Calculated properties

Compound  Symmetry  Case  Functional  Remark  Result  expt.
SnPbSTe  Pmn2₁, no. 31  -1% (010) biaxial strain  HSE06@PBE  -  calculated VBM–CBM gap 0.45 eV  -
MnZnCr₃O₈  P6₃mc, no. 186  -  PBE+U  -  net spin moment 0.85 Bohr magnetons per atom  -
Ga₅AlN₆  P3m1, no. 156  +1% [112̄0] uniaxial strain, lateral dimensions fixed  PBE0@PBE  -  calculated minimum direct band gap 4.048 eV  -
Zn3InCrO6  R3m  -  PBE+U  -  atomic volume 12.4 Å3/atom  -
TaSi₂  I4/mmm, no. 139  -  GGA-PBEsol  -  lowest ω_opt(Γ) (< 0 if imaginary) 269.1 cm⁻¹  -
ClF₃  Cmc2₁, no. 36  -  rev-vdW-DF2  doubtful  average electron effective mass 4.24 m_e  -
cubic SrTiO3  Pm-3m  +2% biaxial strain in the (001) plane  GGA-PBEsol  without LO-TO splitting  maximum zone-center phonon frequency (no LO-TO splitting) 534 cm⁻¹  unstrained SrTiO3 (cubic perovskite, Pm-3m): highest zone-centre phonon 546.1 cm⁻¹ (single crystal, 300 K, FTIR reflectivity)
L12 MnPt₃  Pm3̄m, no. 221  -  r²SCAN  -  density of states N(E) averaged over approximately EF ± 0.2 eV 0.716 states/eV per atom; ⟨vF⟩ 4.740 10⁵ m/s; spin polarisation near the Fermi level 21.18 %; largest local magnetic moment (spin contribution) 4.044 μB  ordered moment 3.6 μB (Cu3Au type, for Mn, 77 K, neutron diffraction and magnetization)
WMo₂N₃  C2/m, no. 12  C2/m-type order, 33% pairs of dissimilar atoms  r²SCAN  -  density of states N(E) averaged over approximately EF ± 0.4 eV 0.445 states/eV per atom  -
ordered Ca₀.₅Ba₀.₅ZrO₃  Amm2, no. 38  -  SevenNet-l3i5 (machine-learned potential)  -  lowest ω_opt(Γ) (< 0 if imaginary) -41.10 cm⁻¹  -
Sn  P6₃/mmc, no. 194  -  DFT-LDA  -  elastic stiffness constant C33 96.12 GPa; elastic stiffness constant C44 23.57 GPa; Poisson's ratio (Voigt–Reuss–Hill average) 0.249; empirically estimated Vickers hardness 4.191 GPa; speed of sound (longitudinal, polycrystalline) 3.723 km/s; polycrystalline transverse sound velocity 2.153 km/s  Sn (I41/amd): Vickers hardness 7.2 kgf/mm², or 0.0706 GPa (polycrystal, 99.8% Sn, cast), longitudinal speed of sound 3.3 km/s (isotropic), transverse speed of sound 1594 m/s, or 1.594 km/s (293 K); Sn (tetragonal, I41/amd): Poisson's ratio 0.33 (298 K)
Na₄MgTe₂Cl₂  I4/mmm, no. 139  -  GGA-PBE  -  atomic volume 26.4 Å3/atom  -
HfNb2TiO8  Pm  at 8 GPa  GGA-PBEsol  -  density of states N(E) averaged over approximately EF ± 0.4 eV 0.434 states/eV per atom  -
Fe₃Si  Fm3̄m, no. 225  -  PET-OMat-S (machine-learned potential)  -  modulus of rigidity (Hill average) 96.93 GPa; Young's modulus E in the Hill approximation 248.8 GPa; elastic stiffness constant C11 264.4 GPa; elastic stiffness constant C12 154.5 GPa; elastic stiffness constant C44 141.7 GPa; Poisson's ratio (Voigt–Reuss–Hill average) 0.283  shear modulus 88 GPa (experimental value quoted from Rausch and Kayser), Young's modulus 200 GPa (polycrystal, 293 K, flexural resonance), C11 232 GPa (single crystal, 293 K, ultrasonic), C12 156 GPa (single crystal, 293 K, ultrasonic), C44 135 GPa (single crystal, 293 K, ultrasonic)
LaSnAlTiO₆  F4̄3m, no. 216  -3.6% [001] uniaxial strain  HSE  -  calculated minimum direct band gap 2.908 eV  -
TaW₃Se₈  Pmm2, no. 25  +3% (010) biaxial strain  PBE+D3(BJ)  doubtful  density of states N(E) averaged over approximately EF ± 0.4 eV 0.249 states/eV per atom  -
SnWO₅  Pmn2₁, no. 31  -  GGA-PBEsol  -  D_calc 6.446 g/cm³; nearest-neighbor distance averaged over all atoms 1.886 Å; a 3.797 Å; length of lattice vector b 3.859 Å; c-axis length 13.45 Å; average distance from the Sn site to its first coordination shell 1.933 Å  -
VPtTe₄  P2/m, no. 10  -  PBE+D3(BJ)  -  a 5.618 Å; length of lattice vector b 3.835 Å; c-axis length 6.836 Å; D_calc 8.529 g/cm³; nearest-neighbor distance averaged over all atoms 2.691 Å; β (conventional cell) 90.74 °  -
Ag2S  Cmcm  +1.2% biaxial strain in the (100) plane  GGA-PBE  -  calculated VBM–CBM gap 1.03 eV  unstrained Ag2S (P21/c): band gap 0.92 eV
Zr₃N₂O₃  Cmc2₁, no. 36  -0.75% (001) biaxial strain  PET-OMAD-S+D3(BJ) (machine-learned potential)  -  atomic volume 13.8 Å3/atom  -
alpha-SnS  -  +2.4% (100) biaxial strain  rVV10  -  E_strained − E_unstrained 6.634 meV atom⁻¹; average in-plane stress (tensile positive) 1.611 GPa  -
ordered Rb₀.₅K₀.₅CaF₃  Fm3̄m, no. 225  +3% [001] uniaxial strain, lateral dimensions fixed  GGA-PBE  -  calculated VBM–CBM gap 6.11 eV  -
cuprite Cu₂O  -  (111) biaxial strain, ε∥ = +2.4%, ε⊥ = 0  GGA-PBE  -  nearest-neighbor distance averaged over all atoms 1.894 Å; shortest bond length from Cu to its first coordination sphere 1.891 Å; longest Cu–neighbour distance in the first coordination sphere 1.897 Å  -
VMoN₂  P3̄m1, no. 164  -  GGA-PBEsol  without LO-TO splitting  maximum zone-center phonon frequency (no LO-TO splitting) 645 cm⁻¹  -